Within PBEsol, Ni₁₀SiGe in P-1 is found to have an average distance d_avg from Ge to the 12 nearest atoms of 2.475 angstrom. Within LDA, BeCu₂GeTe₄ in I-42m (remark: doubtful: it includes the strain energy of another functional's geometry) is found to have a formation energy of -0.1 eV/atom. monoclinic gallium telluride (uniaxial strain ε = +1.5% along [010]) was studied in LDA, where its calculated VBM–CBM gap equals 0.7 eV. In the lab, unstrained GaTe (C2/m) shows a band gap of 1.65 eV (room-temperature photoluminescence peak). Within PBEsol, Ag₂CuSbSe₄ in I-42m is found to have a N(E) within ~0.4 eV of E_F of 0.413 states/eV per atom, a Hill shear modulus of 13.79 GPa, an E_Hill of 38.40 GPa, a stiffness matrix element C11 of 68.62 GPa, a stiffness matrix element C12 of 51.62 GPa and a stiffness matrix element C13 of 55.55 GPa. CsCuTe in P21/m was studied in PBEsol, where its frequency of the highest optical mode at Γ in the computed cell equals 291.4 1/cm. cesium mercury indium bromide (CsHgInBr₆) in P312 was studied in r²SCAN (remark: doubtful), where its hole effective mass (harmonic mean over directions) equals 3.665 m_e. TlPbTeI in R3m was studied in rSCAN, where its hole effective mass (harmonic mean over directions) equals 0.369 m_e. TiSi₄C₅ in I-4 (biaxially strained by +3.6% in the (001) plane) was studied in HSE06, where its calculated smallest valence-to-conduction band gap at the same k-point equals 2.959 eV. Within HSE06, PNbO₄ in Cmcm is found to have a V/N of 16 Å^3/atom. scandium zirconium nitride (ScZr₂N₂) in Immm was studied in PBEsol, where its formation energy equals -1.6 eV/atom. magnesium zinc selenide (MgZn₄Se₅) in I-4m2 was studied in PBEsol, where its m_e* equals 0.11 m_e. Within AM05, Ca₂SF₂ in P-3m1 (sheared by +4.5% between the [0001] and [1-100] axes) is found to have a total energy per atom referenced to zero strain of 5.328 meV atom⁻¹ and a shear stress of 2.197 GPa.